the sodium thallium uranium sulfide NaTl2US4 [P2/m, no. 10] was studied in r²SCAN+rVV10, where its net magnetic moment equals 0.00 μB per atom.
Within DFT (r2SCAN), intermetallic MgAgInGa [R3m, no. 160] is found to have an absorption of a small sphere in water (400 to 700 nm) of 9.8 μm²/μm³ and an absorption of a small sphere in water (700 to 1350 nm) of 3.8 μm²/μm³.
NaKPo5 [Cm, no. 8] was studied in r²SCAN+rVV10, where its mean Bader charge (K) equals 0.79 e, its mean Bader charge (Na) equals 0.87 e and its mean Bader charge (Po) equals -0.33 e.
Within r²SCAN+U+rVV10, the thallium manganese bromide Tl4MnBr6 [P4/mnc, no. 128] is found to have a nearest neighbours (Mn–Br) of 2.63 Å and a nearest neighbours (Tl–Br) of 3.23 Å.
Within DFT (r2SCAN), La4AmN5 [I4] is found to have a nearest neighbours (Am–N) of 2.30 Å and a nearest neighbours (La–N) of 2.52 Å.
Within DFT (r2SCAN), intermetallic TaNb [Cmmm, no. 65] is found to have a mean Bader basin volume (Ta) of 18.8 Å³ and a mean Bader basin volume (Nb) of 17.3 Å³.
the strontium magnesium germanide SrMgGe [P-62m, no. 189] was studied in DFT (r2SCAN), where its interband ε2 (3 eV) equals 15 and its interband ε2 (5 eV) equals 4.0.
Within DFT (r2SCAN), chromium phosphide [P63/mmc, no. 194] is found to have a volume of 14.6 Å³ per atom. Experiment gives CrP (Pnma) a volume of 12.47 Å³/atom (diffraction).
TaCo [Pnma] was studied in DFT (r2SCAN), where its formation energy equals -0.14 eV per atom.
the copper vanadium sulfide CuV2S4 [F-43m, no. 216] was studied in DFT (r2SCAN), where its Curie temperature equals 321 K, its mean field temperature equals 587 K, its Curie Weiss temperature equals 587 K, its magnon bandwidth equals 277 meV, its spin wave stiffness equals 388 meV Å² and its exchange stiffness equals 3.9 pJ/m.
Within r²SCAN+U, the copper iridium oxide Cu3Ir4O12 [Im-3, no. 204] is found to have a plasma frequency of 2.01 eV, a rms Fermi velocity of 1.91 ×10⁵ m/s, a resistivity times mean free path of 29.5 ×10⁻¹⁶ Ω m² and a spin polarisation of current of -64 %.
Within DFT (r2SCAN), intermetallic HfMo3Mn8 [P3m1, no. 156] is found to have a mean Bader charge (Hf) of 1.38 e, a mean Bader charge (Mo) of -0.02 e and a mean Bader charge (Mn) of -0.16 e.
Within r²SCAN+U+rVV10, the sodium manganese chloride Na2MnCl6 [R-3, no. 148] is found to have a bulk over shear modulus of 1.76, a longitudinal sound speed of 3.55 km/s, a transverse sound speed of 2.02 km/s, a mean sound speed of 2.24 km/s, a Debye temperature of 236 K and a minimum lattice thermal conductivity of 0.53 W/(m K).
Within DFT (r2SCAN), the strontium rhodium boride SrRh4B4 [P42/n, no. 86] is found to have a nearest neighbours (B–B) of 1.86 Å, a nearest neighbours (Rh–B) of 2.13 Å and a nearest neighbours (Sr–B) of 2.97 Å.
MgPd5 [C2/m] was studied in DFT (r2SCAN), where its elastic constant (C46) equals -22.1 GPa.
Within hybrid DFT (HSE06), the cesium sodium titanium bromide CsNa2TiBr6 [P1, no. 1] is found to have a calculated band gap of 2.64 eV.